DFT results

Compound & Symmetry & Case & Theory & Calculated bandgap energy [eV] & observed \\
\hline
CaMn2O4 & C2/c & - & HSEsol & 3.76 & - \\
ordered K0.5Na0.5HTe & Pm & +3.6% uniaxial deformation along [010] & WC & 2.14 & - \\
AlAsS2Se2 & P-4 & -1% uniaxial strain along [110] & HSE06@PBE & 1.97 & - \\
SrCaHfNbO6 & F-43m & - & r²SCAN & 0.00 & - \\
InSc2N3 & P-3m1 & +1.6% biaxial strain in the (0001) plane, other dimensions held & mBJ & 2.03 & - \\
rutile-type MgF2 & - & biaxially strained by +1.6% in the (001) plane & GW (G0W0@PBE) & 10.99 & unstrained MgF2 (P42/mnm): band gap 12.4 eV (reflectance) \\
MoReS4 & Cm & +2.4% uniaxial deformation along [010] & PBEsol & 0.00 & - \\
KAgCl2 & P4/mmm & - & HSE06@PBE & 2.88 & - \\
Bi2Te3 & R-3m & - & r²SCAN & 0.44 & band gap 0.15 eV (0 K) \\
tetragonal PbO & - & (001) plane strained biaxially by +2.25%, remaining dimensions unchanged & PBE0@PBE & 3.03 & unstrained PbO (litharge (α, tetragonal), P4/nmm): band gap 1.9 eV \\
WS2 & - & sheet, +1% biaxial strain in its plane & PBE & 1.61 & - \\
PbZnSiS4 & R3m & at 4.5 GPa & optB88-vdW & 0.00 & - \\